Calculations on Tl2TeI4 (I4/mmm, no. 139) with G₀W₀@r2SCAN yield a calculated E_g^G₀W₀ of 2.34 eV.
With G₀W₀@r2SCAN, we obtain for PbMgGe2Cl14 (P-31c, no. 163) a calculated E_g^G₀W₀ of 4.14 eV.
Calculations on yttrium oxynitrate (Pcca, no. 54) with G₀W₀@r2SCAN yield a calculated E_g^G₀W₀ of 5.78 eV.
With G₀W₀@r2SCAN, we obtain for PbMg2SnO6 (R-3) a calculated E_g^G₀W₀ of 3.65 eV.
Measurements on SiC (phase not stated) find a band gap of 2.86 eV (298 K, one of two polymorphs). Calculations on silicon carbide (Pnnm, no. 58) with G₀W₀@r2SCAN yield a calculated E_g^G₀W₀ of 3.61 eV.
Calculations on ZnSbO2Cl (Cmcm) with G₀W₀@r2SCAN yield a calculated E_g^G₀W₀ of 4.54 eV.
Calculations on InVO4 (Cmcm) with G₀W₀@r2SCAN yield a calculated E_g^G₀W₀ of 5.35 eV.
In experiments on LiInO2 (I41/amd), the optical gap is 4.0 eV (from a Tauc plot, at an unstated temperature, by diffuse reflectance, on a powder). Calculations on lithium indium oxide (Pna21, no. 33) with G₀W₀@r2SCAN yield a calculated E_g^G₀W₀ of 3.80 eV.
With G₀W₀@r2SCAN, we obtain for CdBeO2 (Pna21, no. 33) a calculated E_g^G₀W₀ of 3.38 eV.